DFT results

When neutral C in an interstitial position in As$_4$Rh$_6$Sr (P-6m2, no. 187) (pure-element reservoirs, 33-atom supercell) is calculated with DFT-PBEsol, the formation enthalpy is 3.5 eV.
When Mg substituting for Sn in cubic BaSnO3 (Pm-3m) (1 in 8) is calculated with DFT-PBEsol (remark: doubtful), the substitution energy is 1.5 eV.
When the NbRh$_5$Zr$_6$ (001) surface (Immm, no. 71) (slab thickness = 6.9 Å) is calculated with DFT-PBEsol, the E$_{vac}$ − E$_F$ is 4.1 eV.
When a vanadium dopant on a Ti site in Sb$_3$Ti$_2$Zr$_3$ (P6$_3$/mcm, no. 193) (1 of 8 replaced) is calculated with DFT-HSE06 (remark: doubtful: it includes the strain energy of another functional's geometry), the substitution energy is 0.8 eV.
When a neutral Ta monovacancy in C$_3$Nb$_3$TaV$_2$ (P3m1, no. 156) (calculated in a cell of 36 atoms) is calculated with DFT-r2SCAN, the average outward relaxation of the first-neighbor shell around the defect is 0.058 Å and the greatest distance moved by any host atom is 0.093 Å.
When CoNi$_2$Pd$_4$Sb (P4/mmm, no. 123) is calculated with DFT-r2SCAN (remark: doubtful: the run may have ended in a false, metastable or unconverged electronic or spin state), the ΔH$_{mix}$ relative to CoNi$_6$Sb (P4/mmm) and CoPd$_6$Sb (P4/mmm) is -1.718 meV atom⁻¹.
We ran PET-MAD-S 1.6 (machine-learned potential) on Sn2SiGe2 (Cm) and found that its Voigt–Reuss–Hill shear modulus is 30.97 GPa, its E$_{VRH}$ is 78.06 GPa, its Hill-averaged Poisson ratio is 0.260 and its Vickers hardness predicted by an empirical model is 4.676 GPa.
When a neutral Pt-on-vanadium antisite in Pt$_3$V$_2$ (I4/mmm, no. 139) (in the platinum-rich limit, using a cell of 25 atoms) is calculated with DFT-PBEsol, the formation enthalpy is -0.4 eV.
We ran vdW-DF2 on CuF$_6$K$_2$Na elpasolite (remark: not the ground state) and found that its mean atomic volume is 15 Å³ per atom.
We ran r2SCAN+D4 on a neutral Cs monovacancy in CsHgNaTe$_2$ (C2/m, no. 12) (pure-element reservoirs, 30-atom supercell) (remark: doubtful: it includes the strain energy of another functional's geometry) and found that its formation enthalpy is 3.8 eV.
We ran r2SCAN+D3(BJ) on Si substituting for Ru in B20 RuGe (P213) (1 in 16) and found that its substitution energy is 1.9 eV.
We ran DFT-PBEsol on the AgCo$_2$Sn$_4$ (0001) surface (R-3m, no. 166) (slab thickness = 9.0 Å) and found that its E$_{surf}$ is 1.0 J/m2.
We ran DFT-r2SCAN on Ge$_4$Ni$_2$Zr$_3$ (C2/m, no. 12) and found that its formation enthalpy is -0.7 eV per atom.
Experimentally, undoped As4K7Ta (Pmn21) has a band gap of 1.8 eV. When neutral Kr in an interstitial position in As$_4$K$_7$Ta (Pmn2$_1$, no. 31) (calculated in a cell of 24 atoms) is calculated with BEEF-vdW, the calculated largest eigenvalue gap in the neighborhood of the Fermi level is 1.369 eV and the calculated E$_{gap}$ (HOMO-LUMO) is 1.369 eV.
We ran DFT-HSE06 on Br$_3$PbTl (Cmcm, no. 63) and found that its formation enthalpy is -1.0 eV per atom.
When a La dopant on a Nb site in Nb$_3$Se$_4$ (P6$_3$/m, no. 176) (1 of 12 replaced) is calculated with DFT-r2SCAN, the density of states N(E) averaged over approximately E$_F$ ± 0.4 eV is 0.360 states/eV per atom.
When a neutral Ni monovacancy in Ni$_2$SbSn (P-6m2, no. 187) (calculated in a cell of 32 atoms) is calculated with DFT-PBEsol, the density of states N(E) averaged over approximately E$_F$ ± 0.4 eV is 0.496 states/eV per atom.
When a film, in (110) orientation, of Ir$_4$Zn$_5$ (film thickness ~11 Å, {100}-oriented with respect to the parent cubic axes, Cd in place of the outermost Zn) is calculated with MS0, the density of states N(E) averaged over approximately E$_F$ ± 0.2 eV is 0.929 states/eV per atom.
When GeS$_3$Sc$_6$Te$_2$ (C2, no. 5) is calculated with DFT-HSE06, the mean atomic volume is 21 Å³ per atom.
When a film, in (11-20) orientation, of CF$_2$Y$_2$ (~7 Å thick, indexed on the ordered crystal's axes) is calculated with DFT-HSE06, the CBM depth below vacuum is 1.5 eV.
When a Si dopant on a B site (next to 1 As and 3 P) in As$_3$B$_7$P$_2$Sb$_2$ (R3m, no. 160) (1 of 28 replaced) is calculated with DFT (LDA) (remark: doubtful: it includes the strain energy of another functional's geometry), the substitution energy is 1.0 eV.
We ran DFT-HSE06 on a film, in (100) orientation, of Sb$_5$ScY$_4$ (film thickness ~14 Å, {310}-oriented with respect to the parent cubic axes, La in place of the outermost Y) and found that its E$_{vac}$ − E$_F$ is 3.6 eV.
When the CdSnTe$_4$Zn$_2$ (100) surface (I-4, no. 82) (slab thickness = 9.8 Å) is calculated with DFT-HSE06, the ionization potential (IP) is 5.6 eV.
We ran DFT-PBEsol on a Cu dopant on a Pt site (site 2 of 2) in MgPt$_4$ScSi$_2$ (Amm2, no. 38) (1 of 12 replaced) and found that its substitution energy is 1.1 eV.
When Ag$_9$AlZn$_2$ (P4/mmm, no. 123) is calculated with DFT-PBEsol, the density of states N(E) averaged over approximately E$_F$ ± 0.4 eV is 0.286 states/eV per atom.
We ran SevenNet-0 (machine-learned potential) on Au$_3$InSn$_3$ (R-3, no. 148) and found that its Voigt–Reuss–Hill shear modulus is 3.04 GPa, its E$_{VRH}$ is 8.95 GPa, its stiffness matrix element C11 is 61.09 GPa, its stiffness matrix element C12 is 49.41 GPa, its stiffness matrix element C13 is 45.60 GPa and its stiffness matrix element C33 is 55.08 GPa.
We ran MVS on CdHgMg$_2$Te$_6$Zn$_2$ (C2, no. 5) and found that its hole effective mass (harmonic mean over directions) is 0.391 m₀.
We ran DFT-r2SCAN on S substituting for O (next to 3 Ga) in ZnGa2GeO6 (P-3m1) (1 in 24) and found that its lattice constant a is 3.034 Å, its lattice parameter c is 15.24 Å, its mean distance between the dopant and its 3 nearest neighbours is 2.245 Å and its relative change in mean atomic volume is 8.213 %.
We ran DFT-HSE06 on AsBiK$_6$ (P-6m2, no. 187) and found that its formation enthalpy is -0.4 eV per atom.
We ran DFT-r2SCAN on a neutral Cu monovacancy in CaCuGa$_2$Pt (I-4m2, no. 119) (pure-element reservoirs, 25-atom supercell) and found that its formation enthalpy is 0.2 eV.
When a neutral Sr monovacancy in ordered CsSrP$_{0.5}$As$_{0.5}$ (P4mm, no. 99) (calculated in a cell of 24 atoms) is calculated with DFT-r2SCAN, the total magnetization of the cell is 2 μ_B and the max. atomic spin moment m$_s$ is 0.354 μ_B.
When the Rh$_3$ScY$_2$ (101) surface (P4/mmm, no. 123) (slab thickness = 9.4 Å) is calculated with MS1, the E$_{vac}$ − E$_F$ is 2.9 eV.